Q: What does HSE06 give for the V-Pd compound VPd2 (Immm, #71) (-2% isotropic strain within the (010) plane)?
A: The DOS near EF (about ±0.2 eV) is 0.583 states/eV per atom, the Fermi velocity averaged over the Fermi surface is 5.740 10⁵ m/s, the strain-induced change in total energy is 7.920 meV/atom and the mean in-plane stress (negative in compression) is -4.791 GPa.

Q: What does PBEsol give for Eu2CN2Cl2 (C2/m, #12)?
A: The unit-cell edge length a is 9.548 Å, the unit-cell edge length b is 4.096 Å, the lattice constant c is 7.035 Å, the density is 5.068 g cm⁻³, the mean nearest-neighbor separation is 2.085 Å and the lattice angle β of the conventional cell is 98.77 degrees.
In experiments on Eu2CN2Cl2 (C2/m), a = 9.62, b = 4.23, c = 7.222 Å (single crystal, single-crystal structure determination, on the paper's own axes).

Q: What does PBEsol give for TaCaNO2 (P4mm, #99)?
A: The calculated lowest direct band-gap energy E_dir is 1.584 eV.
Experiment gives TaCaNO2 (orthorhombic perovskite, Pnma) a band gap of 2.4 eV (powder, diffuse reflectance).

Task: estimate the PET-OMat-S (machine-learned potential) result for the Fe-Co-Pt compound Fe4CoPt3 (P4/mmm, #123).
Answer: bulk modulus B 197 GPa

Q: What does PBEsol give for the Zr-Ru-Rh compound Zr6RuRh (I4/mmm, #139) (remark: without LO-TO splitting)?
A: The highest Γ-point phonon frequency is 205 cm⁻¹.

Task: estimate the mBEEF result for ordered Sn1.5Si1.5N4 (C2, #5) (+1.5% uniaxial deformation along [001]).
Answer: calculated VBM–CBM gap 1.77 eV

Q: What does PBEsol+DMFT give for ScNi2 (Fd-3m) (-1% uniaxial strain along [001])?
A: The largest local d moment surviving at long times in the paramagnet is 0.055 Bohr magnetons, the maximum short-time (τ = 0) d-shell moment is 1.017 Bohr magnetons and the quasiparticle mass enhancement 1/Z is 1.240.

Q: What does PBEsol give for the cadmium strontium oxide CdSr2O3 (C2/m, #12)?
A: The Voigt–Reuss–Hill shear modulus is 45.20 GPa, the Hill-averaged Young's modulus is 118.6 GPa, the highest zone-center phonon frequency of the computed cell is 442.4 cm⁻¹, the energy per atom referenced to the Immm atomic arrangement is 5.646 meV/atom, the polycrystalline Poisson's ratio ν (Hill average) is 0.312 and the vL (polycrystal) is 5.227 km/s.

Task: estimate the PBEsol result for SrTa2O6 (strontium metatantalate) (P4/mmm, #123).
Answer: threshold energy for strong absorption (10 per micrometer) 3.383 eV, R at 589 nm 17.78 %, refractive index at 589 nm 2.458, k (589 nm) 0.000, refractive index at 193 nm 1.178 and k (193 nm) 1.616

Q: What does rVV10 give for C14H18Ag2Cl4N2 (C2/m)?
A: The calculated VBM–CBM gap is 0.34 eV.

Task: estimate the PBEsol result for V2CTe (P63/mmc, #194).
Answer: bulk modulus B 163 GPa

Q: What does r²SCAN give for Al3CuNiPdZr3 (P-6, #174) (-0.75% isotropic strain within the (11-20) plane)?
A: The DOS near EF (about ±0.2 eV) is 0.531 states/eV per atom, the strain-induced change in total energy is 1.287 meV/atom and the mean in-plane stress (negative in compression) is -1.704 GPa.

Task: estimate the BEEF-vdW result for Pb2TeSe6 (P-31m, #162).
Answer: DOS near EF (about ±0.2 eV) 0.691 states/eV per atom

Q: What does r²SCAN give for the magnesium mercury selenide MgHg2Se3 (P-3m1, #164)?
A: The formation energy is -0.50 eV per atom.

Q: What does PBEsol give for CsBrF2 (R-3m, #166)?
A: The lowest zone-center optical phonon frequency (negative if imaginary) is 49.56 cm⁻¹.

Q: What does r²SCAN give for AgInSe2 (P42/m) (+1% uniaxial strain along [100], other dimensions held) (remark: doubtful)?
A: The hole effective mass mh* harmonically averaged over directions is 0.846 mₑ.